First-principles data

When Ba4Cu5Ag [C2/m, monoclinic] is calculated with DFT-r2SCAN, the V/N is 35.8 Å³/atom.
We ran DFT-r2SCAN on strontium pyrotantalate [Cmcm, orthorhombic] and found that its V/N is 14.0 Å³/atom. As measured, Sr2Ta2O7 (Cmc21) has a volume of 13.84 Å³/atom (diffraction).
We ran DFT-r2SCAN on Cr5Se8 [C2/m, monoclinic] (remark: the magnetic order is undecided) and found that its magnetic moment is 1.15 μB per atom.
We ran DFT-r2SCAN on nickel chromate [Cmcm, orthorhombic] and found that its crystal density is 4.27 g/cc, its decomposition energy (negative if stable) is -91 meV atom⁻¹ and its cohesive energy of the solid is 4.90 eV atom⁻¹.
When Ni3SiTe5 [P31m, trigonal] is calculated with DFT (LDA), the V/N is 20.6 Å³/atom.
When PbMn2O6 [P-31m, trigonal] is calculated with DFT-HSE06, the calculated minimum vertical gap between the valence and conduction bands is 2.31 eV and the calculated band-gap energy (incl. SOC) is 2.20 eV.
We ran DFT-PBEsol on ZrRuB [Pmma, orthorhombic] and found that its bulk modulus B_0 is 239 GPa.
We ran r2SCAN+rVV10 on Yb(OH)Cl [P6_3mc, hexagonal] and found that its formation enthalpy is -2.32 eV atom⁻¹.
We ran DFT-r2SCAN on Nb12NiSi5 [I422, tetragonal] and found that its crystal density is 7.49 g/cc, its decomposition energy (negative if stable) is 6 meV atom⁻¹, its cohesive energy of the solid is 6.42 eV atom⁻¹ and its DOS(E_F) is 0.65 per eV per atom.
We ran HSE06+D3 on Cd5(SH)2S3BrCl [Pmn2_1, orthorhombic] and found that its V/N is 23.4 Å³/atom.
We ran RPBE on the (010) facet of SrIrSn2 [Cmcm, orthorhombic] (slab: large) and found that its RPBE adsorption energy of HCOO is -2.80 eV.
We ran DFT-PBEsol on LaPtGe [I41md] and found that its crystal density is 10.04 g/cc and its DOS(E_F) is 0.61 per eV per atom.
We ran the study of adsorption in HSE06 (starting from r2SCAN+rVV10's structures) on the (010) facet of PdSiSe [Pca2_1, orthorhombic] (slab: large) and found that its CO adsorption energy (HSE06) is -0.52 eV.
We ran DFT-r2SCAN on Co2Ni3 [P4_132, cubic] and found that its crystal density is 9.00 g/cc, its decomposition energy (negative if stable) is 83 meV atom⁻¹, its cohesive energy of the solid is 4.62 eV atom⁻¹ and its DOS(E_F) is 0.94 per eV per atom. In experiments on Co0.4Ni0.6 (alloy, Fm-3m), the density is 9 g/cm³ (film, electrodeposited).
When CaMgHf2O6 [P4_2/nmc, tetragonal] is calculated with DFT-r2SCAN, the V/N is 12.0 Å³/atom.
When PbCu16In8B7Se31Cl [P1, triclinic] is calculated with r2SCANh, the formation enthalpy is -0.41 eV atom⁻¹.